monoclinic CsHgFCl2 (P2_1/m, monoclinic), (010) slab, t_film = 6.7 Å | sX-LDA (remark: doubtful: the cells may differ in a second way, such as a distortion that only some of them made, so their differences needn't come from the stated change) | valence band maximum below the vacuum level 7.3 eV
hexagonal ScSH (P-6m2, hexagonal), (11-20) slab, t_film = 5.2 Å | WC | valence band maximum below the vacuum level 4.5 eV
Pb3SnSe4, thin (110)-oriented layer, approx. thickness: 12 Å, orientation: {100} (parent cubic basis) | r2SCAN | valence band maximum below the vacuum level 4.3 eV
hexagonal BiSeBr (P6_3mc, hexagonal), 2D sheet, 4-layer | MS2 (remark: doubtful) | valence band maximum below the vacuum level 6.6 eV
α-CsReO4, (001) slab, t_film = 14.7 Å | LDA | valence band maximum below the vacuum level 7.5 eV
orthorhombic Pb3TeO4I2 (Amm2, orthorhombic), (010) slab, t_film = 5.7 Å | r2SCAN+rVV10 | valence band maximum below the vacuum level 6.5 eV
monoclinic CdZn3S2Se2 (Cm, monoclinic), (010) slab, t_film = 4.0 Å | r2SCAN | valence band maximum below the vacuum level 6.2 eV
tetragonal Fr2PtH2 (I4/mmm, tetragonal), (100) slab, t_film = 4.4 Å | HSE06 | valence band maximum below the vacuum level 2.8 eV
orthorhombic Cd4ZnSTe4 (Imm2, orthorhombic), (100) slab, t_film = 8.9 Å | PBEsol+D3(BJ) (remark: doubtful: the cells may differ in a second way, such as a distortion that only some of them made, so their differences needn't come from the stated change) | valence band maximum below the vacuum level 5.2 eV
ilmenite-type CaSnO3, (10-11) slab, t_film = 4.5 Å | LDA | valence band maximum below the vacuum level 4.9 eV; vs experiment: CaSnO3 (Pnma): ionisation energy = 8.305 eV (film, 12 nm, in situ UPS)
triclinic ZnAs2F12 (P-1, triclinic), 2D sheet, 1 monolayer | r2SCAN+D3(BJ) | valence band maximum below the vacuum level 11.2 eV
monoclinic Rb2MgZn2Se4 (C2/m, monoclinic), (010) slab, t_film = 6.0 Å | HSE06 | valence band maximum below the vacuum level 4.1 eV
alpha-SrUO4, (11-20) slab, t_film = 3.9 Å | HSE06 | valence band maximum below the vacuum level 5.7 eV
trigonal CsRbCd2P2 (P-3m1, trigonal), (11-20) slab, t_film = 6.6 Å | r2SCAN | valence band maximum below the vacuum level 3.7 eV
trigonal HfTi2Se6 (P-31m, trigonal), 2D sheet, 2-layer | r2SCAN+rVV10 | valence band maximum below the vacuum level 5.5 eV
rhombohedral B4P2AsSb (R3m, rhombohedral), (11-20) slab, t_film = 6.7 Å | HISS | valence band maximum below the vacuum level 5.8 eV
monoclinic MgMoO4 (C2/c, monoclinic), 2D sheet, 2-layer | LDA | valence band maximum below the vacuum level 8.1 eV
orthorhombic CaCuO2 (Cmcm, orthorhombic), (001) slab, t_film = 7.7 Å | HSE12s (remark: doubtful: this k-mesh is coarse for a metal) | valence band maximum below the vacuum level 4.8 eV
Mg2NF (I41/amd), (110) surface, 4.4 Å film | PBEsol | valence band maximum below the vacuum level 4.3 eV
AlGaN2 (P3m1), (11-20) surface, 7.9 Å film | r2SCAN | valence band maximum below the vacuum level 5.9 eV
GeS, neutral Ge vacancy in a sheet, 32-atom cell | HISS (remark: doubtful) | valence band maximum below the vacuum level 6.5 eV
orthorhombic RbVO3 (Pbcm, orthorhombic), (010) slab, t_film = 5.7 Å | PBEsol | valence band maximum below the vacuum level 6.2 eV
tetragonal ordered Zr0.5Ti0.5O2 (P-42_1m, tetragonal), (100) slab, t_film = 7.1 Å | HSE06 | valence band maximum below the vacuum level 8.6 eV
orthorhombic ZrTaN3 (Pnma, orthorhombic), (100) slab, t_film = 5.7 Å | r2SCAN | valence band maximum below the vacuum level 5.7 eV
monoclinic ZnGePAs (Cc, monoclinic), (010) slab, t_film = 15.7 Å | PBEsol | valence band maximum below the vacuum level 5.1 eV
orthorhombic ordered MgS0.5Se0.5 (Pmmn, orthorhombic), (010) slab, t_film = 5.3 Å | HSE06 | valence band maximum below the vacuum level 5.9 eV
tetragonal CaAlSi (I4_1md, tetragonal), (100) slab, t_film = 4.2 Å | PBEsol | valence band maximum below the vacuum level 3.1 eV
trigonal Cs3Cl2Br (P-3m1, trigonal), (10-10) slab, t_film = 12.8 Å | HSE06 | valence band maximum below the vacuum level 5.9 eV
cubic PdAsS (P2_13, cubic), (001) slab, t_film = 11.8 Å | v2-sregTM | valence band maximum below the vacuum level 5.1 eV
monoclinic RbBS3 (P2_1/c, monoclinic), (001) slab, t_film = 11.2 Å | r2SCAN+D3(BJ) | valence band maximum below the vacuum level 5.1 eV
CsRb4Br5 (Immm), (100) surface, 9.8 Å film | r2SCAN | valence band maximum below the vacuum level 5.7 eV
hexagonal perovskite CsVCl3, (11-20) slab, t_film = 7.2 Å | r2SCAN (remark: not the ground state) | valence band maximum below the vacuum level 3.6 eV